{"compound": "gallium aluminum oxide (Ga7AlO12)", "space_group": "P-1", "method": "HSE06", "calculated band gap [eV]": 4.44}
{"compound": "bismuth gallium aluminum oxide (BiGa28Al3O48)", "space_group": "P1", "method": "r²SCANh", "calculated band gap [eV]": 2.89}
{"compound": "scandium molybdenum nitride (Sc3MoN4)", "space_group": "C2/m", "method": "HSE06", "calculated band gap [eV]": 0.57}
{"compound": "actinium niobium oxide (AcNbO4)", "space_group": "I4_1/a", "method": "HSE06", "calculated band gap [eV]": 6.14}
{"compound": "ScSb15O24", "space_group": "Pm", "method": "G0W0 with spin-orbit coupling", "calculated band gap [eV]": 3.93}
{"compound": "Ruddlesden-Popper Sr2MoO4", "experimental value": "band gap 0 eV (a metal, no gap)", "method": "PBEsol", "calculated band gap [eV]": 0.00}
{"compound": "cobalt ruthenium germanide (Co16Ru47Ge)", "space_group": "Cm", "method": "r2SCAN", "calculated band gap [eV]": 0.00}
{"compound": "ZnAlSbTe", "space_group": "Pmn21", "method": "G0W0 with spin-orbit coupling", "calculated band gap [eV]": 2.23}